{"formula": "bcc Ag", "xc": "GGA-PBEsol", "V/N [Å3/atom]": 16.8, "experiment": "Ag (Fm-3m): volume = 17.06 Å³/atom (diffraction)"}
{"formula": "cubic InNa", "sg": "Fd-3m", "xc": "PBE+D3(BJ)", "V/N [Å3/atom]": 23.8, "experiment": "volume = 24.63 Å³/atom (diffraction)"}
{"formula": "hexagonal FH2La", "sg": "P6/mmm", "xc": "SevenNet-0 (machine-learned potential)", "V/N [Å3/atom]": 17.6}
{"formula": "hexagonal La4N2O3", "sg": "P-6m2", "case": "at 4.5 gigapascals", "xc": "GGA-PBE", "V/N [Å3/atom]": 17.7}
{"formula": "HfTiSi2", "sg": "P21/m", "case": "-2.4% uniaxial strain along [100]", "xc": "PET-OMAD-S (machine-learned potential)", "V/N [Å3/atom]": 15.5}
{"formula": "tetragonal INi8P", "sg": "P-4", "xc": "GGA-PBE", "V/N [Å3/atom]": 12.6}
{"formula": "orthorhombic As4HfZr", "sg": "Pmn21", "case": "-3% (100) biaxial strain", "xc": "DFT-LDA", "V/N [Å3/atom]": 17.5}
{"formula": "C40 CrSi2", "xc": "r²SCAN", "V/N [Å3/atom]": 11.6, "experiment": "volume = 12.02 Å³/atom (diffraction)"}